DFT results

Within SevenNet-0 (machine-learned potential), La2Al2PbGe3 in P3m1 is found to have a transverse speed of sound in a polycrystal of 1.187 km/s and an elastic Debye temperature of 136.2 K.
A carbon-for-sulfur substitution (CS) in orthorhombic InS in Pnnm (12.5% C) was studied in TASK, where its calculated widest gap near the Fermi level equals 1.883 eV and its calculated gap between filled and empty levels equals 0.427 eV. When undoped InS (orthorhombic, Pnnm) is measured, the band gap is 2.11 eV (single crystal, 10 K, optical absorption).